Benchmark for C4H9Cl2N3Pt (C2/c)

Volume: calculated: r2SCAN+rVV10 10.89 Å³/atom | lab: 11.33 Å³/atom (120 K, diffraction)